With PBEsol, we obtain for SnGa$_{2}$Al$_{2}$As$_{2}$Se (C2, #5) a ΔH$_{f}$ of -0.27 eV atom⁻¹.
With TPSS, we obtain for PbCd2Se3 (Imm2) an average electron effective mass of 0.38 m₀.
Calculations on HfCuN$_{2}$ (P3m1, #156) with HSE06 (remark: without LO-TO splitting) yield a maximum zone-center phonon frequency (no LO-TO splitting) of 649 cm⁻¹.
With r2SCAN, we obtain for ZnCd$_{3}$SeTe$_{3}$ (R3m, #160) a V/N of 31.9 Å³/atom.
With PBEsol, we obtain for AgBa$_{2}$O$_{2}$F (R$\bar{3}$m, #166) a V/N of 22.0 Å³/atom.
With r2SCAN, we obtain for Ti$_{3}$Zr$_{3}$Ge$_{2}$Si (P$\bar{6}$2m, #189) a bulk resistivity at room temperature of 46.7 μΩ·cm.
With r2SCAN, we obtain for SnCdP$_{2}$ chalcopyrite (+4.5% shear strain between [110] and [001]) (remark: without LO-TO splitting) a maximum zone-center phonon frequency (no LO-TO splitting) of 346 cm⁻¹.
Calculations on GaGeO$_{3}$ (P$\bar{3}$1m, #162) (-3.6% uniaxial strain along [11-20]) with PBEsol yield a V/N of 12.3 Å³/atom.
With r2SCAN, we obtain for Cu$_{2}$TaAg (P$\bar{6}$m2, #187) a density ρ of 11.53 g cm⁻³, a mean NN distance of 2.746 Å, a unit-cell parameter a of 2.787 Å, a unit cell dimension c of 8.904 Å and an average of the 12 shortest interatomic distances from the Ag site of 2.768 Å.
Calculations on ZrGeC$_{2}$ (P3m1, #156) (on the lattice of ZrSiC2) with r2SCAN yield a calculated min. direct gap of 1.364 eV.
Calculations on Y$_{2}$ScN$_{3}$ (Immm, #71) with PET-OMat-S (machine-learned potential) yield a softest optical mode frequency at q = 0 (negative if unstable) of -66.78 cm⁻¹.
With PBEsol, we obtain for Zn$_{5}$SeTe$_{4}$ (I$\bar{4}$, #82) a V/N of 26.7 Å³/atom.
With PBEsol, we obtain for Y3InN (Pm-3m) (+1.5% biaxial strain in the (001) plane) a ρ$_{0λ}$ along c of 24.00 10⁻¹⁶ Ω m², a total energy per atom referenced to zero strain of 6.316 meV per atom and a direction-averaged in-plane stress σ$_{ip}$ (positive for tension) of 3.005 GPa.
With MACE-MPA-0+D3(BJ) (machine-learned potential), we obtain for K2LiSb (F-43m) a V/N of 27.6 Å³/atom.
With LDA, we obtain for La6Pb3O2 (I4/mmm) (on the lattice of La6Sn3O2) a calculated band-gap energy of 0.00 eV.
With r2SCAN, we obtain for enargite-type Cu$_{3}$PS$_{4}$ (-1% biaxial strain in the (010) plane) a unit-cell parameter a of 7.149 Å, a unit-cell parameter b of 6.346 Å, a unit cell dimension c of 5.978 Å, a density ρ of 4.284 g cm⁻³, a mean NN distance of 2.148 Å and a shortest S–neighbor distance in the first coordination shell of 2.075 Å. When Cu3PS4 (Pmn21) is measured, a = 7.282, b = 6.339, c = 6.075 Å (diffraction, on the paper's own axes).